formula & symmetry & system & expt. & theory & remark & bulk elastic modulus [GPa] \\
\hline
rock-salt zirconium mononitride & - & - & bulk modulus 249 GPa (cubic rocksalt) & CHGNet 0.3.0 (machine-learned potential) & - & 220 \\
GaAlBN$_3$ & P3m1 & - & - & MACE-MPA-0 (machine-learned potential) & - & 215 \\
Zn$_3$S$_2$Se & Imm2 & - & - & Stillinger-Weber (force field) & - & 82 \\
AlB$_5$P$_6$ & Cm & - & - & SevenNet-l3i5 (machine-learned potential) & - & 166 \\
intermetallic Pd$_2$AuBi & Fm-3m & - & - & PBE & - & 115 \\
K3NaS2O8 & P-3m1 & - & - & PBEsol & - & 34 \\
Ti$_3$CN$_2$ & C2/c & - & - & PET-OMAD-S (machine-learned potential) & - & 272 \\
CrPO2S2 & Cmmm & - & - & MACE-MPA-0 (machine-learned potential) & doubtful: it relaxed to a cell whose proportions differ from the given one's by over 8% & 131 \\
intermetallic Fe$_3$Co$_5$ & Amm2 & - & - & SevenNet-l3i5 (machine-learned potential) & - & 185 \\
silicon carbide & P3m1 & - & SiC (β, F-43m): bulk modulus 220 GPa & SevenNet-l3i5 (machine-learned potential) & - & 171 \\
rock-salt aluminum arsenide & - & - & AlAs (F-43m): bulk modulus 74 GPa (X-ray diffraction in a diamond anvil cell) & GFN1-xTB (tight binding) & - & 91 \\
barium indium phosphide BaIn$_2$P$_2$ & P6$_3$/mmc & - & - & PET-MAD-S 1.6 (machine-learned potential) & - & 52 \\
niobium phosphide NbP$_4$ & P4/mmm & - & - & PBE & - & 122 \\
cerium zirconium oxide Ce$_3$ZrO$_8$ & P4/mmm & - & - & PBE+U & - & 194 \\
C15 CaNi2 & Fd-3m & - & - & r2SCAN & - & 101 \\
B$_5$P$_2$As$_2$Sb & Imm2 & - & - & SevenNet-l3i5+D3(BJ) (machine-learned potential) & - & 140 \\
intermetallic Ag$_9$InGaBi & P3m1 & - & - & PET-OMAD-S (machine-learned potential) & - & 92 \\
TiSiC$_2$ & P6$_3$mc & - & - & PET-OMAD-S (machine-learned potential) & - & 181 \\
ReO3-type tungsten(VI) oxide & - & on the lattice of ReO3 & unstrained WO3 (P21/c): bulk modulus 27 GPa & r2SCAN+SOC & - & 303 \\
YAg & Pm-3m & - & bulk modulus 70.1 GPa (single crystal, from measured single-crystal elastic constants) & WC & - & 82 \\
diamond-cubic germanium & Fd-3m & - & bulk modulus 76.8 GPa & rev-vdW-DF2 & - & 57 \\
bismuth antimonide & P6$_3$/mmc & - & - & PBE+D3(BJ) & - & 53 \\
ordered Sc$_{0.8}$In$_{0.2}$N & C2/m & - & - & PET-MAD-S 1.6 (machine-learned potential) & - & 189 \\
intermetallic Pd$_3$Ta & I4/mmm & on the lattice of Pd3Cu & - & MACE-MPA-0 (machine-learned potential) & - & 314 \\
rock-salt indium(III) nitride & - & - & bulk modulus 163 GPa (rock-salt, high-pressure phase, zero-pressure value, energy-dispersive XRD) & PW91 & - & 161 \\
strontium zirconium niobium oxide Sr$_2$ZrNbO$_6$ & P4/mmm & - & - & SevenNet-l3i5 (machine-learned potential) & - & 155 \\
Al$_3$As$_2$Sb & I-4m2 & - & - & PET-OMAD-S (machine-learned potential) & - & 60 \\
wurtzite indium(III) phosphide & P6$_3$mc & - & InP (F-43m): bulk modulus 71.1 GPa & LDA & - & 72 \\
HAlO2 & Pmn21 & - & bulk modulus 162.9 GPa (single crystal, Brillouin scattering) & PBE+D3(BJ) & - & 168 \\
Hg$_2$Zn$_5$S$_6$Se & R3m & - & - & SevenNet-l3i5 (machine-learned potential) & - & 60 \\
ordered Ta$_{0.25}$Nb$_{0.75}$N & Pmm2 & - & - & MACE-MPA-0 (machine-learned potential) & - & 343 \\
intermetallic MgCuSn & F-43m & - & - & PBE & - & 64 \\